MgZnGa₄O₈ (space group F4̄3m, No. 216); PBEsol+D3(BJ); calculated band gap 2.9 eV; vs experiment: Zn0.5Mg0.5Ga2O4 (alloy, spinel, Fd-3m): optical gap = 4.75 eV (single crystal, 298 K, direct, from α² extrapolation, optical absorption)
In₄As₃N (space group P4̄3m, No. 215); rVV10; calculated band gap 0.0 eV
ZrSi₅N₈ (space group I4̄, No. 82), same cell size and shape as GeSi₅N₈; DFT-PBE; calculated band gap 3.5 eV
HfZrO4 (space group Pc); GW (G0W0 from PBE); calculated band gap 5.4 eV
LaPt₅ (space group P6/mmm, No. 191), biaxially strained by +3% in the (0001) plane; DFT-PBEsol; calculated band gap 0.0 eV; vs experiment: unstrained LaPt5 (CaCu5 type, P6/mmm): band gap = 0 eV (a metal, no gap)
HfTa₂ZrSi₄ (space group Pmm2, No. 25), biaxially strained by +1% in the (001) plane; rev-vdW-DF2; calculated band gap 0.0 eV
Al₂NCl, two-dimensional crystal, biaxial strain ε_∥ = +3%; DFT-PBEsol; calculated band gap 2.5 eV
Cr₆RuIrN₂ (space group P4/mmm, No. 123), biaxially strained by +2% in the (001) plane; DFT-PBE; calculated band gap 0.0 eV
AuSbS₂ (space group R3m, No. 160); DFT-HSE06; calculated band gap 0.8 eV
B1 calcium oxide, under an applied pressure of 6 GPa; GW (G0W0 from PBE); calculated band gap 5.9 eV; vs experiment: CaO (Fm-3m) at ambient pressure: band gap = 7.0 eV
ordered Cd₀.₅Hg₀.₅S (space group R3m, No. 160); PBE0@PBE; calculated band gap 1.7 eV
YTaFe₄ (space group P6̄m2, No. 187), spin-polarized, FM; DFT-r2SCAN; calculated band gap 0.0 eV
Sr₂TiTaO₆ (space group I4/m, No. 87); DFT-PBE (remark: doubtful); calculated band gap 0.0 eV
ordered In₀.₃₇₅Al₀.₆₂₅Sb (space group Cm, No. 8), biaxially strained by +3% in the (010) plane; B3LYP+D3(BJ); calculated band gap 1.2 eV
Zr3MoTi4Si8 (space group Pmm2); DFT-PBE; calculated band gap 0.0 eV
Ti₄PdPt₃Sn₄ (space group P4̄3m, No. 215); SCAN; calculated band gap 0.9 eV
orthorhombic tridymite (SiO2) (space group C2221), +1.6% uniaxial strain along [100], other dimensions held; DFT-PBE; calculated band gap 5.5 eV; vs experiment: unstrained SiO2 (quartz, P3121): band gap = 9.0 eV (approximate)
ordered Ga₀.₇₅Al₀.₂₅N (space group P3m1, No. 156), biaxially strained by -1.2% in the (101̄0) plane; HSE06@PBE; calculated band gap 3.8 eV; vs experiment: Ga0.75Al0.25N (alloy, amorphous): optical gap = 4.1 eV (film, from transmission cutoff near 300 nm, UV-visible transmission)
ZrS (zirconium monosulfide) (space group P4/nmm, No. 129), biaxially strained by +1% in the (100) plane; LDA (VWN); calculated band gap 0.0 eV; vs experiment: unstrained ZrS (NaCl type, Fm-3m): band gap = 0 eV (a metal, no gap)
rutile germanium dioxide (space group P4₂/mnm, No. 136), shear strain of +1.5% between the [110] and [001] directions; DFT-PBEsol; calculated band gap 1.1 eV; vs experiment: unstrained GeO2 (rutile, P42/mnm): band gap = 4.68 eV (10 K, optical absorption)
ordered Zr₀.₅Ti₀.₅Se₂ (space group P2/m, No. 10), biaxially strained by +3% in the (100) plane; DFT (LDA); calculated band gap 0.0 eV
Ge₅Si (space group Imm2, No. 44); DFT (LDA); calculated band gap 0.5 eV
GaAlNBi (space group Pmm2); DFT-PBEsol; calculated band gap 0.0 eV
Sc₂GaAlO₆ (space group P6̄m2, No. 187); DFT-r2SCAN; calculated band gap 4.0 eV
cubic perovskite KMgF3 (space group Pm-3m), +0.5% biaxial strain in the (110) plane; RPBE; calculated band gap 6.8 eV
double perovskite Ba₂ScNbO₆; DFT-PBEsol; calculated band gap 2.6 eV
LaPb₂NbO₆ (space group Amm2, No. 38), biaxially strained by +0.75% in the (001) plane; HSE06@PBE; calculated band gap 4.0 eV
Ni₄SiPd₃ (space group Pm, No. 6), spin-unpolarized; DFT-PBE; calculated band gap 0.0 eV
BaCaHf₂O₆ (space group P4mm, No. 99), P4mm chemical order, 33% hetero-pairs; DFT (LDA); calculated band gap 3.4 eV
ordered Sn₀.₂Si₀.₈C (space group R3m, No. 160), [112̄0] axis strained uniaxially by -1.5%; GFN1-xTB (tight binding); calculated band gap 1.7 eV
ScInO3 (space group R32); DFT-PBEsol; calculated band gap 2.9 eV
ordered Ga₀.₅Al₀.₅N (space group P3m1, No. 156); DFT-PBEsol; calculated band gap 2.6 eV